ferric orthophosphate [Pbca] by r2SCAN+U => computed least direct gap 3.10 eV
K₉SrMo₅ReO₂₄ [P1] by hybrid DFT (HSE06) => computed least direct gap 4.96 eV, density 3.02 g/cm³, energy above competing phases 12 meV/atom
BaSnMoO₆ [Pna2₁] by DFT (r2SCAN) => computed least direct gap 2.62 eV
Cu₂TiO₅ [C2] by DFT (r2SCAN) => computed least direct gap 0.27 eV
Be₂Al₂O₅ [C2/c] by hybrid DFT (HSE06) => computed least direct gap 8.27 eV
Zn₂OSe [P2₁/c] by r2SCAN+rVV10 => computed least direct gap 1.62 eV
CuNbO₃ [R3c] by r2SCANh => computed least direct gap 1.67 eV, density 6.15 g/cm³; vs experimental value: CuNbO3 (C2/m): smallest direct gap = 2.09 eV (powder, diffuse reflectance)
Ba₄Sb₂O₉ [C2/c] by hybrid DFT (HSE06) => computed least direct gap 2.86 eV